CsGaBr4 in Pnma, no. 62
functional: r²SCAN
volume per atom: 39.0 Å3/atom

Mn3Co3Ga2 in R3m, no. 160
functional: r²SCAN
volume per atom: 12.1 Å3/atom

ThFe4Al8 in I4/mmm, no. 139
functional: r²SCAN
volume per atom: 15.0 Å3/atom

CaRhO3 in Cmcm
functional: r²SCAN
volume per atom: 11.1 Å3/atom

Li2Cd2O3 in R-3m
functional: r²SCAN
volume per atom: 10.9 Å3/atom

LuBi3O6 in R-3, no. 148
functional: r²SCAN
volume per atom: 16.1 Å3/atom

α-BiNbO4
functional: r²SCANh
volume per atom: 13.9 Å3/atom
measured: volume = 13.83 Å³/atom (diffraction)

Mn3Si in Pm-3n
functional: r²SCAN
volume per atom: 12.7 Å3/atom
measured: Mn3Si (Fm-3m): volume = 11.67 Å³/atom (diffraction)

βII-Li2FeSiO4
functional: r²SCANh
volume per atom: 10.2 Å3/atom
measured: volume = 10.44 Å³/atom (diffraction)

HgZnTeS in R3m, no. 160
functional: r²SCAN+rVV10
volume per atom: 26.7 Å3/atom

Hf4C3 in C2/c, no. 15
functional: r²SCAN
volume per atom: 14.3 Å3/atom

Sc2GaAs in Cmcm, no. 63
functional: r²SCAN
volume per atom: 20.4 Å3/atom

GeSiTe3 in P-31m, no. 162
functional: r²SCAN+rVV10
volume per atom: 29.1 Å3/atom

Ca3Ga2Si3O12 in Ia-3d, no. 230
functional: r²SCAN
volume per atom: 10.8 Å3/atom
measured: volume = 10.85 Å³/atom (diffraction)

Al2Sn2O7 in C2/c
functional: HSE06
volume per atom: 12.9 Å3/atom

Li2SnGeS4 in I-42m, no. 121
functional: r²SCAN
volume per atom: 20.5 Å3/atom

Sr2Pd3Sn5 in Ibam, no. 72
functional: r²SCAN
volume per atom: 24.2 Å3/atom

Cd4ZnTe5 in I-4, no. 82
functional: r²SCAN+rVV10
volume per atom: 33.2 Å3/atom

In3AlP4 in I-42m, no. 121
functional: HSE06
volume per atom: 24.2 Å3/atom

GaSn2Bi in I-42d
functional: r²SCAN+rVV10
volume per atom: 33.4 Å3/atom

BaAu2Sn2 in P4/nmm, no. 129
functional: r²SCAN+rVV10
volume per atom: 25.8 Å3/atom
measured: volume = 25.76 Å³/atom (273 K, diffraction)

defect chalcopyrite ZnGa2S4 in I-4
functional: r²SCAN
volume per atom: 20.9 Å3/atom

SnVO4 in I41md, no. 109
functional: r²SCAN
volume per atom: 10.9 Å3/atom

PdBe2 in Fddd, no. 70
functional: r²SCAN
volume per atom: 10.3 Å3/atom

AgZnGaTe3 in I-42d, no. 122
functional: r²SCAN
volume per atom: 29.9 Å3/atom

Zr4InGe7 in I-4m2, no. 119
functional: r²SCAN
volume per atom: 18.7 Å3/atom

TiNiP2 in Pnma, no. 62
functional: r²SCAN
volume per atom: 13.2 Å3/atom

Mg3RuO6 in R-3, no. 148
functional: r²SCAN
volume per atom: 10.7 Å3/atom

KGeON in Pca21
functional: r²SCAN
volume per atom: 15.2 Å3/atom

Ag2GeS3 in P21/c, no. 14
functional: r²SCAN
volume per atom: 22.2 Å3/atom
measured: Ag2GeS3 (Cmc21): volume = 22.06 Å³/atom (diffraction)

Ba3Nb2O8 in R-3, no. 148
functional: r²SCAN
volume per atom: 17.5 Å3/atom
measured: Ba3Nb2O8 (R-3m): volume = 17.29 Å³/atom (diffraction)

Zr3InH2 in P4/mmm, no. 123
functional: r²SCAN
volume per atom: 15.4 Å3/atom